According to HSE06, Ta2S5 (P2/m) (at 3 GPa) has a calculated E_g of 0.0 eV. At the vdW-DF-cx level, RbCuMnN2 (P-4m2, #115) shows a volume of 16 Å^3/atom. According to HSE06@PBE, Sn3Ge3N8 (P-6, #174) has a calculated smallest direct gap of 1.739 eV. At the PBEsol level, Pb3SnTi2O9 (Cmmm, #65) (remark: doubtful) shows a direction-averaged hole mass m_h (harmonic mean) of 0.488 m_e. According to HSE06, InGaAl2P4 (P3m1, #156) has a calculated E_g of 1.9 eV. At the PBEsol level, KLaTi2O6 (Amm2) shows an a of 7.805 Å, a length of lattice vector b of 5.496 Å, a unit cell dimension c of 5.497 Å, a density ρ of 5.208 g/cm3, an average nearest-neighbour interatomic distance of 2.086 Å and a shortest Ti–X distance (X in the first shell) of 1.903 Å. At the PET-OMAD-S (machine-learned potential) level, oP10-FeB4 (under biaxial strain of +1.5% in the (010) plane) shows a volume of 7 Å^3/atom. As measured, unstrained FeB4 (Pnnm) has a volume of 7.28 Å³/atom (diffraction). According to rev-vdW-DF2, Sn4S2SeTe (Pm, #6) (-1.5% (001) biaxial strain, out-of-plane dimension fixed) has a calculated E_g of 0.2 eV. According to PBEsol, CaLa2FeO6 (R-3, #148) (uniaxial [0001] strain of +1%, laterally clamped) has a net magnetization of 0.2 μB/atom. At the PBEsol level, wurtzite CdS (under biaxial strain of +2.4% in the (11-20) plane) shows a volume of 25 Å^3/atom. Measurements on unstrained CdS (P63mc) find a volume of 25.12 Å³/atom (diffraction). According to GW (G0W0 from PBE), zinc-blende BP (F-43m, #216) (uniaxial [111] strain of +3%, laterally clamped) has a calculated E_g of 1.9 eV. Measurements on unstrained BP (F-43m) find a band gap of 2.1 eV. According to PBE, TiO2 (P4_2nm, #102) (remark: doubtful) has a direction-averaged hole mass m_h (harmonic mean) of 3.096 m_e. When TiO2 (anatase, I41/amd) is measured, the hole mass is 0.8 m_e (298 K). At the SCAN level, KLaZr2O6 (Pmm2, #25) shows a volume of 14 Å^3/atom. According to PBEsol, Al3BN4 (P-43m) (+3.6% biaxial strain in the (001) plane, other dimensions held) (remark: without LO-TO splitting) has an ω_max(Γ) of 714 cm^-1. At the LDA level, Mg3SeTe2 (P-3m1) shows a calculated E_g of 0.4 eV. According to PET-OMat-S (machine-learned potential), MnPtNi2 (R-3m, #166) (remark: not the ground state) has a bulk modulus B_0 of 155 GPa.